r2SCAN run on monoclinic thorium hafnium oxide ThHfO₄ (#15) finished: ρ_calc = 9.69 g/cm3, energy relative to competing phases = 55 meV/atom, cohesive energy per atom = 7.89 eV atom⁻¹
r²SCAN+U run on monoclinic CaWO₄ (calcium wolframate) (#13) finished: formation energy = -2.79 eV atom⁻¹; vs measured: CaWO4 (I41/a): formation enthalpy = -1645 kJ/mol (298 K, Barin's thermochemical tables)
PBEsol+DMFT at 600 K with a fixed double counting, paramagnetic run on tetragonal hafnium iron ruthenium germanide HfFeRu₄Ge₂ (#141), double counting: fixed, kelvin: 600 finished: paramagnetic DMFT band gap = 0.0 eV, maximum persistent local magnetic moment along one axis in the paramagnetic state (DMFT) = 2.8 Bohr magnetons, largest unscreened (instantaneous) local moment along one axis within DMFT = 2.93 Bohr magnetons
r2SCAN run on tetragonal barium copper oxide BaCu₂O₃ (#141) finished: magnetic moment = 0.00 Bohr magnetons per atom
HSE06 run on monoclinic intermetallic Cs₂SrMgBi₂ (#11) finished: calculated E_g = 1.11 eV
r2SCAN run on LiLaSn2 (Cmcm) finished: ρ_calc = 6.28 g/cm3, energy relative to competing phases = -6 meV/atom, cohesive energy per atom = 3.72 eV atom⁻¹, density of states at the Fermi level = 0.26 per eV per atom
r2SCAN run on orthorhombic TmAsS (#62) (remark: 4f moments left out) finished: magnetic moment = 0.00 Bohr magnetons per atom
HSE06 run on tetragonal Ag₂S (disilver sulfide) (#141) finished: calculated E_g = 0.00 eV; vs measured: Ag2S (monoclinic phase I (distorted anti-PbCl2 type), P21/c): band gap = 0.9 eV (synchrotron IR transmission)
PBE run on tetragonal LaAgOS (#129) finished: mean atomic volume = 19.0 Å^3/atom; vs measured: volume = 18.74 Å³/atom (diffraction)
HSE06 run on triclinic ordered CI₂.₅Cl₄.₅ (#1) finished: calculated smallest valence-to-conduction band separation at the same k-point = 2.40 eV
r²SCAN+rVV10 run on rhombohedral BAsTe₃ (#161) finished: ρ_calc = 5.05 g/cm3, energy relative to competing phases = 313 meV/atom, cohesive energy per atom = 3.09 eV atom⁻¹
r2SCAN run on antifluorite disodium selenide finished: formation energy = -1.27 eV atom⁻¹; vs measured: formation enthalpy = -341.4 kJ/mol (298 K)